We ran PBE on PtNi$_{3}$Ge$_{2}$Si$_{2}$ (Pm) (-0.75% biaxial strain in the (001) plane) and found that its volume is 13.7 Å³/atom.
When TiPtSiGe (Pmc2$_{1}$) (+4.5% biaxial strain in the (001) plane) is calculated with PBEsol (remark: doubtful: it relaxed to a cell whose proportions differ from the given one's by over 8%), the volume is 16.0 Å³/atom.
We ran PET-OMAD-S (machine-learned potential) on Sb4N5 (I4/m) and found that its volume is 14.7 Å³/atom.
We ran PBEsol on AuZr$_{2}$ (I4/mmm) and found that its volume is 20.5 Å³/atom. Experiment gives AuZr2 (I4/mmm) a volume of 20.52 Å³/atom (diffraction).
We ran r2SCAN+D3(BJ)-ATM on ordered Si$_{0.5}$Sn$_{0.5}$ (Fm-3m) and found that its volume is 21.8 Å³/atom.
When Ba$_{4}$HfO$_{6}$ (R-3c) (+1.5% uniaxial strain along [0001]) is calculated with SevenNet-l3i5 (machine-learned potential), the volume is 19.1 Å³/atom.
When ordered LuIn$_{0.5}$Ga$_{0.5}$Se$_{3}$ (P-6m2) is calculated with PBEsol, the volume is 26.3 Å³/atom.
We ran PBEsol on Sr$_{2}$ZrNbO$_{6}$ (P4/mmm) and found that its volume is 13.5 Å³/atom.
We ran PBEsol on Zr$_{2}$Ti$_{2}$CN$_{3}$ (R-3m) (+0.75% biaxial strain in the (0001) plane) and found that its volume is 10.8 Å³/atom.
When SrTiO3 (R3m) (+1.5% biaxial strain in the (11-20) plane) is calculated with PET-OMat-S+D3(BJ) (machine-learned potential), the volume is 12.3 Å³/atom. When unstrained SrTiO3 (Pm-3m) is measured, the volume is 11.91 Å³/atom (diffraction).
When B11 TiAg (P4/nmm) (+1.5% uniaxial strain along [100]) is calculated with EAM (force field), the volume is 17.8 Å³/atom. Experiment gives unstrained TiAg (P4/mmm) a volume of 17.17 Å³/atom (diffraction).
We ran PET-OMAD-S (machine-learned potential) on body-centered cubic Ta (+1.5% biaxial strain in the (001) plane) and found that its volume is 17.8 Å³/atom. When unstrained Ta (Im-3m) is measured, the volume is 18.06 Å³/atom (diffraction).
We ran MACE-MPA-0 (machine-learned potential) on PbSrSn$_{2}$O$_{6}$ (Fm-3m) and found that its volume is 13.9 Å³/atom.
When Cs$_{3}$BiSbBr$_{9}$ (P3m1) is calculated with PBEsol, the volume is 37.4 Å³/atom.
When B2 CoAl (Pm-3m) is calculated with PBE, the volume is 11.6 Å³/atom.
When ordered InAl$_{0.5}$Ga$_{0.5}$O$_{3}$ (R3) (-1.2% biaxial strain in the (0001) plane) is calculated with PBE, the volume is 11.1 Å³/atom.
When AgCoO$_{2}$ (R-3m) is calculated with PBE, the volume is 11.3 Å³/atom.
We ran PBE+U on CaCrGeO5 (C2/c) and found that its volume is 12.2 Å³/atom.
We ran PET-OMat-S+D3(BJ) (machine-learned potential) on ordered Cd$_{0.5}$Zn$_{0.5}$O (P3m1) (+0.75% biaxial strain in the (0001) plane) and found that its volume is 14.4 Å³/atom.
We ran PBEsol on CaHfS3 (P3m1) and found that its volume is 21.4 Å³/atom.
We ran PBE on ordered Ir$_{2}$Ge$_{0.5}$Si$_{0.5}$ (P-6m2) and found that its volume is 14.3 Å³/atom.
We ran PET-MAD-S 1.6 (machine-learned potential) on ScSbGe$_{2}$Te$_{2}$ (P4mm) and found that its volume is 24.1 Å³/atom.
When Ta$_{2}$TiCo$_{9}$ (P-3m1) is calculated with EAM (force field), the volume is 12.5 Å³/atom.
We ran PET-OMat-S (machine-learned potential) on Co$_{3}$Au$_{3}$Sn$_{2}$ (R3m) (at 6 GPa) and found that its volume is 16.7 Å³/atom.
We ran LDA on W (Im-3m) and found that its volume is 15.5 Å³/atom. As measured, it has a volume of 15.85 Å³/atom (diffraction).
When cubic perovskite PbTiO$_{3}$ (at 12 GPa) is calculated with RPBE, the volume is 12.0 Å³/atom. Experiment gives PbTiO3 (P4mm) at ambient pressure a volume of 12.67 Å³/atom (158 K, diffraction).
We ran PBE on RuNiGe2 (P21) and found that its volume is 13.8 Å³/atom.
We ran r²SCAN on ordered Zr$_{0.5}$Ti$_{0.5}$N (R-3m) and found that its volume is 10.8 Å³/atom.
We ran PBE+D4 on InGaSe2 (P-6m2) and found that its volume is 26.8 Å³/atom.
We ran rev-vdW-DF2 on CuSnO$_{2}$ (P4mm) and found that its volume is 15.5 Å³/atom.
When Cu$_{2}$O (Fm-3m) is calculated with SevenNet-l3i5 (machine-learned potential), the volume is 11.7 Å³/atom. When Cu2O (Pn-3m) is measured, the volume is 12.97 Å³/atom (diffraction).
We ran MACE-MPA-0 (machine-learned potential) on SnO2 (P3121) and found that its volume is 19.4 Å³/atom. In the lab, SnO2 (P42/mnm) shows a volume of 11.92 Å³/atom (diffraction).